{"formula": "Sc2Ir3Ga", "sg": "P-3m1", "xc": "r2SCAN meta-GGA", "theoretical band gap [eV]": 0.00}
{"formula": "Ac2SiBr2", "sg": "P-3m1", "case": "sheet, 3 layers", "xc": "rev-vdW-DF2", "theoretical band gap [eV]": 0.42}
{"formula": "ordered WS1.4Se0.6", "sg": "Cm", "case": "two-dimensional (2D) nanosheet, 2L", "xc": "TM", "theoretical band gap [eV]": 1.39, "observed": "WS1.4Se0.6 (alloy, P63/mmc): optical gap 1.81 eV (1 layer, micro-photoluminescence peak)"}
{"formula": "NiPt3S4", "sg": "Fmmm", "xc": "PBEsol+DMFT", "theoretical band gap [eV]": 0.00}
{"formula": "Ti5WGe2Si2(100) slab", "sg": "Cmmm", "case": "5.3 Å thin film", "xc": "HSEsol", "theoretical band gap [eV]": 0.00}
{"formula": "AgCu5", "sg": "P4/mmm", "case": "(110) surface, 7.5 Å film", "xc": "HSE06 hybrid DFT", "theoretical band gap [eV]": 0.00}
{"formula": "InGa2Al3P6(100) slab", "sg": "C2", "case": "11.7 Å thin film", "xc": "HSE06 hybrid DFT", "theoretical band gap [eV]": 1.92}
{"formula": "scheelite-type ScVO4", "sg": "I41/a", "case": "(001) surface, 10.5 Å film", "xc": "HISS", "theoretical band gap [eV]": 4.85, "observed": "bulk ScVO4 (I41/amd): optical gap 3.49 eV (77 K, lowest band of the luminescence excitation spectrum)"}
{"formula": "tungsten dinitride (WN2)", "sg": "P6_422", "case": "(11-20) slab, 6.8 Å thin film", "xc": "DFT-LDA", "theoretical band gap [eV]": 0.00}
{"formula": "ScTi2PtN(100) slab", "sg": "I4/mcm", "case": "5.7 Å thin film", "xc": "optB88-vdW", "theoretical band gap [eV]": 0.00}
{"formula": "La2Pd4Pt2Ga", "sg": "C2/m", "xc": "HSE06 hybrid DFT", "theoretical band gap [eV]": 0.00}
{"formula": "Ga5NP4", "sg": "I-4", "xc": "HSE06 hybrid DFT", "theoretical band gap [eV]": 2.34}
{"formula": "Sc4PdNi2Zn(10-10) slab", "sg": "R-3m", "case": "3.9 Å thin film", "xc": "HSE06 hybrid DFT", "theoretical band gap [eV]": 0.00}
{"formula": "VGe2", "sg": "P6222", "case": "(11-20) surface, 8.7 Å film", "xc": "r2SCAN+D3(BJ)-ATM", "theoretical band gap [eV]": 0.00}
{"formula": "NbAu2(10-10) slab", "sg": "P6/mmm", "case": "8.0 Å thin film", "xc": "HSE06 hybrid DFT", "theoretical band gap [eV]": 0.00}
{"formula": "YSc2S3(11-20) slab", "sg": "P-3m1", "case": "5.6 Å thin film", "xc": "HSE06 hybrid DFT", "theoretical band gap [eV]": 0.00}
{"formula": "Nb5V(100) slab", "sg": "C2/m", "case": "4.8 Å thin film", "xc": "HSE06 hybrid DFT", "theoretical band gap [eV]": 0.00}
{"formula": "RaWF6(11-20) slab", "sg": "R-3m", "case": "11.4 Å thin film", "xc": "N12", "theoretical band gap [eV]": 0.00}
{"formula": "Sc4Sb2PS", "sg": "Cmmm", "xc": "DFT (PBEsol)", "theoretical band gap [eV]": 0.00}
{"formula": "Ag2Sn", "case": "(100) surface slab, approximately 7 Å thick, with Bi on the outermost Sn sites", "xc": "DFT-LDA", "theoretical band gap [eV]": 0.00}
{"formula": "TiFeAs", "sg": "P-62m", "xc": "r2SCAN meta-GGA", "theoretical band gap [eV]": 0.00}
{"formula": "Y3Sb2S(10-10) slab", "sg": "P-3m1", "case": "10.8 Å thin film", "xc": "HSE03", "theoretical band gap [eV]": 0.00}
{"formula": "Zr2AuAl2(100) slab", "sg": "P4/mbm", "case": "9.8 Å thin film", "xc": "HSE06 hybrid DFT", "theoretical band gap [eV]": 0.00}
{"formula": "GeSi3C3Sn(010) slab", "sg": "Amm2", "case": "10.3 Å thin film", "xc": "HSE06 hybrid DFT", "theoretical band gap [eV]": 0.00}
{"formula": "MgCdS2", "sg": "Cm", "xc": "HSE06 hybrid DFT", "theoretical band gap [eV]": 3.14}
{"formula": "Mg4CdHgZn2Se8", "sg": "Pm", "xc": "HSE06 hybrid DFT", "theoretical band gap [eV]": 1.88}
{"formula": "LaRhGe", "sg": "I41md", "case": "(110) surface, 12.2 Å film", "xc": "r2SCAN meta-GGA", "theoretical band gap [eV]": 0.00}
{"formula": "ScTe4", "sg": "P4/mcc", "xc": "HSE06 hybrid DFT", "theoretical band gap [eV]": 0.00}
{"formula": "Fr3Ag3Sb2", "sg": "R-3m", "xc": "HSE06 hybrid DFT", "theoretical band gap [eV]": 1.81}
{"formula": "Hf3Zn2", "sg": "P4/mmm", "case": "(101) surface, 12.7 Å film", "xc": "HSE06 hybrid DFT", "theoretical band gap [eV]": 0.00}
{"formula": "RhBi4(110) slab", "sg": "P4/nbm", "case": "6.6 Å thin film", "xc": "HSE12s", "theoretical band gap [eV]": 0.00, "observed": "bulk RhBi4 (hexagonal): band gap 0 eV (a metal, no gap)"}
{"formula": "MnNi3", "sg": "P63/mmc", "case": "(0001) surface, 4.0 Å film", "xc": "r2SCAN meta-GGA", "theoretical band gap [eV]": 0.00, "observed": "bulk MnNi3 (ordered fcc, Pm-3m): band gap 0 eV (metallic, no gap)"}